First-principles data

beta-lithium orthotantalate, -3% uniaxial strain along [100]; HSE; mean atomic volume 9 Å3/atom [lab value: unstrained Li3TaO4 (C2/c): volume = 9.39 Å³/atom (diffraction)]
SbCuTe$_{2}$ (#11); GGA-PBEsol; mean atomic volume 29 Å3/atom
InAl3BN5 (R3m); GGA-PBEsol; mean atomic volume 10 Å3/atom
Cd$_{2}$Mg$_{6}$S$_{5}$Te$_{3}$ (#156), +0.5% biaxial strain in the (0001) plane; HSE; mean atomic volume 27 Å3/atom
MnAg$_{6}$Pt$_{2}$ (#71), no spin; GGA-PBEsol; mean atomic volume 16 Å3/atom
MgCdY6Al4 (P4/mmm); HSE; mean atomic volume 24 Å3/atom
krypton (#194); HSE06+D3 (remark: doubtful: the differences between the cells may be largely numerical noise or rounding); mean atomic volume 56 Å3/atom
UCu2P2O10 (C2/m); PET-OMat-S (machine-learned potential); mean atomic volume 14 Å3/atom
V4AgAuS8 (Cm), at 1.5 GPa; GGA-PBEsol; mean atomic volume 18 Å3/atom
MnCu$_{2}$Ga (#225), started as I4/mmm; r2SCAN-L; mean atomic volume 13 Å3/atom
Rb$_{3}$TaSeTe$_{3}$ (#160); PET-OMat-S (machine-learned potential); mean atomic volume 44 Å3/atom
VSSe (#8), spins alternating (010) planes; r2SCAN+D3(BJ); mean atomic volume 18 Å3/atom
Ti$_{4}$S$_{3}$SeTe$_{4}$ (#156); r2SCAN+rVV10; mean atomic volume 24 Å3/atom
Sc$_{5}$IrIn$_{4}$ (#123), -0.5% biaxial strain in the (001) plane; MACE-MPA-0 (machine-learned potential); mean atomic volume 21 Å3/atom
ordered Cs$_{1.5}$Na$_{1.5}$Sb (#156); GGA-PBEsol; mean atomic volume 42 Å3/atom
SrCaS$_{2}$O$_{8}$ (#148); SevenNet-l3i5 (machine-learned potential); mean atomic volume 13 Å3/atom
ordered Ta$_{0.5}$Nb$_{0.5}$Si (#166); PET-MAD-S 1.6 (machine-learned potential); mean atomic volume 17 Å3/atom
Pb2Cd2S3Te (Amm2); GGA-PBEsol; mean atomic volume 30 Å3/atom
PbSiOSe$_{2}$ (#19); r2SCANh; mean atomic volume 25 Å3/atom
Rb2CuCrCl6 (P-3m1), spins parallel; r²SCAN; mean atomic volume 25 Å3/atom
GaB$_{4}$NP$_{4}$ (#160); GFN1-xTB (tight binding); mean atomic volume 13 Å3/atom
AuSn$_{4}$InSb$_{4}$ (#3), at 6 GPa; PET-OMAD-S (machine-learned potential); mean atomic volume 24 Å3/atom
Ni2MnGa (Fm-3m); SevenNet-0 (machine-learned potential); mean atomic volume 12 Å3/atom
AuCu$_{5}$ (#59), +0.75% uniaxial strain along [001]; r²SCAN; mean atomic volume 13 Å3/atom
LaPd$_{6}$Pb (#123); MACE-MPA-0 (machine-learned potential); mean atomic volume 18 Å3/atom
YCu2O4 (I41/a), +1.5% biaxial strain in the (001) plane; SevenNet-0 (machine-learned potential); mean atomic volume 11 Å3/atom
NbIrCuAl (#131); OFR2; mean atomic volume 15 Å3/atom
CsTlCd$_{2}$Sb$_{2}$ (#164); GGA-PBEsol; mean atomic volume 33 Å3/atom
AuBe5-type UNi$_{5}$; r2SCAN+SOC; mean atomic volume 13 Å3/atom
ZrTi$_{3}$Co$_{2}$Ge$_{2}$ (#6); PET-OMat-S (machine-learned potential); mean atomic volume 16 Å3/atom
C$_{16}$H$_{11}$ClO (#1); rVV10; mean atomic volume 10 Å3/atom [lab value: volume = 10.22 Å³/atom (100 K, diffraction)]
sodium aluminate (#194); r²SCAN; mean atomic volume 11 Å3/atom